Bi1 N1 Sr3 (Pm3̄m) / HSE06@PBE / calculated minimum direct energy gap 1.129 eV; vs expt.: band gap = 0.89 eV (powder, diffuse reflectance)
NaN3 (R-3m), +2% uniaxial strain along [11-20] / HSE06@PBE (remark: doubtful: the cells may differ in a second way, such as a distortion that only some of them made, so their differences needn't come from the stated change) / calculated minimum direct energy gap 5.753 eV
cubic BN, -2% (001) biaxial strain / BLYP / calculated minimum direct energy gap 8.810 eV; vs expt.: BN (hexagonal (layered), P63/mmc): smallest direct gap = 6.42 eV (film, 300 K, photocurrent excitation spectroscopy)
Al2 In1 N4 Sc1 (P4mm), using the ScGaAl₂N₄ cell parameters / DFT (PBE) / calculated minimum direct energy gap 0.644 eV
beta-SrBr2 (Fm-3m) / r2SCAN meta-GGA / calculated minimum direct energy gap 5.012 eV
AlH3 (R-3c), +0.75% biaxial strain in the (0001) plane / GW (G₀W₀@PBE) / calculated minimum direct energy gap 4.691 eV; vs expt.: unstrained AlH3 (R-3c): optical gap = 3.72 eV (powder, UV-vis diffuse reflectance absorption edge)
AlN (F-43m) / DFT (PBEsol) / calculated minimum direct energy gap 4.075 eV; vs expt.: AlN (F-43m): smallest direct gap = 5.93 eV (film, spectroscopic ellipsometry)
H1 In1 O2 (Pmn2₁) / DFT (PBE) / calculated minimum direct energy gap 2.141 eV; vs expt.: optical gap = 3.7 eV (at an unstated temperature, by diffuse reflectance, on a powder)
Al1 B2 N3 (I4̄m2), -1% (100) biaxial strain / HSE06@PBE / calculated minimum direct energy gap 4.888 eV
zinc-blende CdTe / HSE06 hybrid DFT / calculated minimum direct energy gap 1.328 eV; vs expt.: band gap = 1.45 eV (cubic)
La2O2Se (P-3m1) / HSE06@PBE / calculated minimum direct energy gap 3.971 eV
CuAu-type InGaP₂, -1% (001) biaxial strain / HSE06@PBE / calculated minimum direct energy gap 1.791 eV; vs expt.: unstrained Ga0.5In0.5P (alloy, F-43m): band gap = 1.98 eV
zinc-blende InP (F4̄3m) / DFT-LDA / calculated minimum direct energy gap 0.430 eV; vs expt.: band gap = 1.41 eV
B1 NaBr / HSE06@PBE / calculated minimum direct energy gap 5.313 eV; vs expt.: band gap = 7.1 eV
Al1 In1 P2 (P4̄m2), using the GaAlP₂ cell parameters / HSE06@PBE / calculated minimum direct energy gap 2.448 eV; vs expt.: Al0.5In0.5P (alloy, F-43m): smallest direct gap = 2.69 eV (film, 5 K)
F6 Na1 P1 (Fm3̄m) / DFT (PBEsol) / calculated minimum direct energy gap 7.169 eV